Calculated properties

- MgCoZn12 (C2/m), neutral Co-on-Zn antisite (site 2 of 4), 28-atom cell: HSE06 DOS within ~0.4 eV of E_F 0.237 states/eV per atom
- Mg9In4 (I4/m): r2SCAN DOS within ~0.4 eV of E_F 0.355 states/eV per atom
- PtPd9Au2 intermetallic (P4/mmm), neutral Pd-site vacancy (site 3 of 4), cell size N_atoms = 24: HSE06 DOS within ~0.4 eV of E_F 0.999 states/eV per atom
- Pd6NiAg intermetallic (P4/mmm), neutral Pd-site vacancy (next to 4 Ag and 8 Pd), cell size N_atoms = 32: r2SCAN DOS within ~0.4 eV of E_F 1.045 states/eV per atom, spin polarisation near the Fermi level -40.63 %, net magnetic moment of the simulation cell (spin only) 10.34 Bohr magnetons, maximum atom-resolved spin moment 1.058 Bohr magnetons
- aluminum hafnium niobium carbide (Al4Hf2NbC6) (R-3m), Pb at the Al position (4-fold site), 1 in every 16 substituted: N12 DOS within ~0.4 eV of E_F 0.153 states/eV per atom
- Pt3Al intermetallic (P4/mbm), Sc at the Al position, 1 in every 8 substituted: HSE06 DOS within ~0.4 eV of E_F 0.471 states/eV per atom
- tau-Co23B6, Ge at the Co position (next to 3 B), 1 in every 23 substituted: r2SCAN+rVV10 DOS within ~0.4 eV of E_F 0.844 states/eV per atom, spin polarisation near the Fermi level -61.69 %, net magnetic moment of the simulation cell (spin only) 33.51 Bohr magnetons, maximum atom-resolved spin moment 2.290 Bohr magnetons
- HfRhSi (Pnma): PBEsol DOS within ~0.4 eV of E_F 0.608 states/eV per atom, shear modulus (VRH average) 107.4 GPa, Young's modulus (Voigt–Reuss–Hill average) 274.3 GPa, Poisson's ratio ν_H in the Hill approximation 0.277, aggregate compressional wave velocity V_P 5.592 km s⁻¹, polycrystalline shear wave velocity 3.108 km s⁻¹
- AlB2-type UB2, La at the U position, 1 in every 12 substituted: r2SCAN DOS within ~0.4 eV of E_F 0.912 states/eV per atom
- Sc3AsTe3 (P21/m): r2SCAN+SOC DOS within ~0.4 eV of E_F 0.169 states/eV per atom
- Pd6CuGa intermetallic (P4/mmm), neutral Cu-on-Pd antisite defect (site 1 of 2), cell size N_atoms = 32: r2SCAN DOS within ~0.4 eV of E_F 0.817 states/eV per atom
- WP2 (Cmc21), Al substituting for W, 25% Al: MN12-L DOS within ~0.4 eV of E_F 0.270 states/eV per atom
- barium iridium phosphide (BaIr8P4) (P-1), As at the P position, 1 in every 8 substituted: r2SCAN DOS within ~0.4 eV of E_F 0.393 states/eV per atom
- Ti2MnIn intermetallic (P4/mmm): HSE06 DOS within ~0.4 eV of E_F 0.360 states/eV per atom
- Au6Ag15Zn10Ni2 (P1), far pair: r2SCAN DOS within ~0.4 eV of E_F 0.328 states/eV per atom
- Ba3Ge2Si2 (Immm), neutral Ge vacancy, 35-atom cell: r2SCAN DOS within ~0.4 eV of E_F 0.539 states/eV per atom
- Sr3AlO (Pm-3m): HSE06 DOS within ~0.4 eV of E_F 0.584 states/eV per atom, shear modulus (VRH average) 12.20 GPa, Young's modulus (Voigt–Reuss–Hill average) 33.38 GPa, C11 43.46 GPa, C12 41.70 GPa, C44 36.53 GPa
- tantalum molybdenum nitride (TaMo4N5) (Amm2), neutral N-site vacancy (site 2 of 5), cell size N_atoms = 50: PBEsol DOS within ~0.4 eV of E_F 0.457 states/eV per atom
- yttrium copper manganese germanide (YCuMnGe2) (I-4m2), neutral Ge-site vacancy, cell size N_atoms = 25: HSE12s DOS within ~0.4 eV of E_F 0.291 states/eV per atom, spin polarisation near the Fermi level -14.08 %, net magnetic moment of the simulation cell (spin only) 22.34 Bohr magnetons, maximum atom-resolved spin moment 4.481 Bohr magnetons
- tantalum tungsten molybdenum nitride (TaW3MoN5) (P3m1), P at the N position (site 1 of 5), 1 in every 20 substituted: PBEsol DOS within ~0.4 eV of E_F 0.433 states/eV per atom
- MgPd3Au12 intermetallic (P4/mmm), neutral Mg-on-Au antisite defect (site 4 of 5), cell size N_atoms = 32: r2SCAN DOS within ~0.4 eV of E_F 0.288 states/eV per atom
- ordered In0.5Ga0.5Sb (C222): OFR2 DOS within ~0.4 eV of E_F 0.398 states/eV per atom
- L10 NiPt (P4/mmm): BEEF-vdW DOS within ~0.4 eV of E_F 1.423 states/eV per atom, spin polarisation near the Fermi level -37.04 %, maximum atom-resolved spin moment 0.701 Bohr magnetons; vs observed: Ni0.5Pt0.5 (alloy, Fm-3m): ordered moment = 0.28 μB (for Ni, magnetic diffuse neutron scattering)
- niobium molybdenum lead germanide (Nb3Mo3PbGe) (R3): vdW-DF3-opt1 DOS within ~0.4 eV of E_F 0.492 states/eV per atom
- tantalum niobium carbide (Ta2Nb4C3) (Cm): HSE06 DOS within ~0.4 eV of E_F 0.234 states/eV per atom
- La5Ni2Sb (Fmmm): SOGGA DOS within ~0.4 eV of E_F 1.249 states/eV per atom
- Mg3Ru2Ga3 intermetallic (P-62m), Ni at the Ru position, 1 in every 6 substituted: r2SCAN DOS within ~0.4 eV of E_F 0.456 states/eV per atom
- ordered HfSe1.75Te0.25 (P3m1), neutral Hf-site vacancy (site 3 of 4), cell size N_atoms = 36: rVV10 DOS within ~0.4 eV of E_F 0.352 states/eV per atom
- Mg9InSn2 intermetallic (P4/mmm): AM05 (remark: doubtful) DOS within ~0.4 eV of E_F 0.358 states/eV per atom
- nickel germanide (Ni2Ge) (P-62m), neutral Ge-site vacancy (site 1 of 2), cell size N_atoms = 27: SCAN+rVV10 DOS within ~0.4 eV of E_F 0.720 states/eV per atom
- Zn25Cd2 (C2/m), close pair: HSEsol DOS within ~0.4 eV of E_F 0.177 states/eV per atom
- Fe2Pt3Ni3 intermetallic (Pmmm), neutral H interstitial defect, cell size N_atoms = 32: optPBE-vdW DOS within ~0.4 eV of E_F 0.992 states/eV per atom, spin polarisation near the Fermi level -53.42 %, net magnetic moment of the simulation cell (spin only) 37.09 Bohr magnetons, maximum atom-resolved spin moment 3.039 Bohr magnetons